TiPdSr2O6 (I4/m), valence-band holes / HSE06 + spin-orbit coupling / max. power factor/τ (T = 300 K): 25 ×10¹⁰ W/(m K² s) / max. power factor/τ (T = 600 K): 53 ×10¹⁰ W/(m K² s) / max. power factor/τ (T = 900 K): 68 ×10¹⁰ W/(m K² s)
CuSeO3·2H2O (P212121) / DFT-r2SCAN / Cu phonon band center: 203 cm-1 / H phonon band center: 1676 cm-1 / Se phonon band center: 251 cm-1 / O phonon band center: 423 cm-1
SiF4 (I-43m) / r²SCAN+rVV10 / phonon contribution to the Helmholtz free energy (T = 50 K): 73 meV/atom / phonon contribution to the Helmholtz free energy (T = 100 K): 69 meV/atom / phonon contribution to the Helmholtz free energy (T = 200 K): 54 meV/atom / phonon contribution to the Helmholtz free energy (T = 298 K): 31 meV/atom / phonon contribution to the Helmholtz free energy (T = 600 K): -74 meV/atom / phonon contribution to the Helmholtz free energy (T = 1000 K): -267 meV/atom
MnB4 (Pnnm) / DFT-r2SCAN / volume: 7.2 Å^3/atom; vs measured: MnB4 (C2/m): volume = 7.33 Å³/atom (diffraction)